DFT results

According to DFT (LDA), an I substitutional on Se (site 1 of 3) in a sheet of Sb2Se3 (dopant: I, 5.56%) has a geometric thickness (center to center of the outermost atoms) of 5.847 Å, an average of the 5 shortest interatomic distances from the doping site of 3.279 Å and a relative change in area per atom of 6.478 %.
At the DFT-PBE level, BiSc3Se2Te4 [Pm] (remark: doubtful) shows an effective mass of electrons of 0.98 m_0.
At the DFT (r2SCAN) level, YSc4GaN6 [C2] shows an E_f of -1.7 eV per atom.
At the DFT-PBEsol level, a neutral vacancy on the O sublattice (site 2 of 3) in ordered Ge0.25Si0.75O2 [Cmmm] (24-site supercell) shows an average outward displacement of the defect's nearest neighbors of -0.065 Å and a largest atomic shift in the host crystal of 0.421 Å.
At the DFT-PBEsol level, a (11-20) slab of In2NP [R3m] (thickness t = 7.6 Å) shows an electron affinity (EA) of 4.6 eV.
At the DFT-PBEsol level, the (010) surface of Ba3Al2Si2 [Immm] (10.0 Å film) shows a work function φ of 2.7 eV.
According to DFT-PBEsol, Ni4Mn3Al [Im-3m] has a unit-cell parameter a of 5.732 Å.
In the lab, CuInSe2 (chalcopyrite, I-42d) shows an electron affinity of 4.58 eV (300 K). According to hybrid DFT (HSE06), the (110) surface of chalcopyrite CuInSe2 [I-42d] (8.3 Å film) has an electron affinity (EA) of 4.2 eV.
At the rev-vdW-DF2 level, a sheet of orthorhombic GeSe (3-layer-thick film) (remark: doubtful) shows an effective mass of electrons of 2.14 m_0.
At the HSEsol level, ordered Sn0.2Si0.8C [R3m] shows a calculated max. energy gap near E_F of 1.835 eV and a calculated E_gap (HOMO-LUMO) of 1.835 eV.
According to DFT-PBE, a (010) slab of ordered In0.75Al0.25P [Cm] (thickness t = 8.3 Å) has a surface energy γ of 0.6 J/m².
As measured, GaP (zinc-blende, F-43m) has a surface energy of 1.9 J/m² ((110) face). At the PET-OMat-S+D3(BJ) (machine-learned potential) level, a (11-20) slab of hexagonal GaP (thickness t = 7.7 Å) shows a surface energy γ of 0.9 J/m².
In experiments on Rb2CrF6 (Fm-3m), the volume is 17.20 Å³/atom (diffraction). According to LAK, Rb2CrF6 [Fm-3m] has a volume per atom of 16 A^3/atom.
According to DFT-PBEsol, a (001) slab of Co2GeS2Se [P21] (thickness t = 11.1 Å) has an electron affinity (EA) of 4.9 eV.
When VN (Fm-3m) is measured, the volume is 8.79 Å³/atom (diffraction). According to PET-OMAD-S (machine-learned potential), WC-type VN has a volume per atom of 8 A^3/atom.
At the SevenNet-l3i5 (machine-learned potential) level, Hg5ZnSe3Te3 [Cm] shows a volume per atom of 33 A^3/atom.